Calculated properties

Ti3Cu in Pm-3n by rVV10 => volume 15.7 Å³/atom [measured: Ti3Cu (P4/mmm): volume 15.53 Å³/atom (diffraction)]
Fe2SrP4O14 in P-1, +1.5% (001) biaxial strain by DFT-PBEsol (remark: not the ground state) => volume 12.5 Å³/atom [measured: unstrained Fe2SrP4O14 (P-1): volume 12.15 Å³/atom (298 K, diffraction)]
WSeTe in P-6m2, -1% (0001) biaxial strain by rev-vdW-DF2 => volume 22.6 Å³/atom
GeSi2C2Sn in P3m1 by SevenNet-l3i5 (machine-learned potential) => volume 15.6 Å³/atom
Ru3V2La5 in I2_13 by DFT-PBE => volume 25.0 Å³/atom
Li2VNbO6 in R-3 by DFT-PBE => volume 10.1 Å³/atom
ScLiO2 in R-3m by SCAN => volume 10.1 Å³/atom
AlGaP2 in R3m, +4.5% (0001) biaxial strain by PW91 => volume 22.5 Å³/atom
GaAl6SbAs6 in Imm2 by GFN1-xTB (tight binding) => volume 22.5 Å³/atom
W2NbTa in F-43m, under 6 GPa pressure by PW91 => volume 16.5 Å³/atom
CoCu2 in P-3m1 by PET-OMat-S (machine-learned potential) => volume 11.5 Å³/atom
SiC in P3m1 by DFT-PBEsol => volume 10.3 Å³/atom [measured: SiC (R3m): volume 10.33 Å³/atom (diffraction)]
ZnCd5SSe5 in Cm, uniaxial [010] strain of +2.4% by Stillinger-Weber (force field) => volume 26.6 Å³/atom
TaNb5N6 in P3m1 by DFT-r2SCAN => volume 13.1 Å³/atom
LuYO3 in P3m1, -2% (11-20) biaxial strain by PET-MAD-S 1.6 (machine-learned potential) => volume 12.8 Å³/atom
Zn2SnGeO6 in R3, -0.75% biaxial strain in the (0001) plane by rigid-ion Morse (force field) => volume 10.1 Å³/atom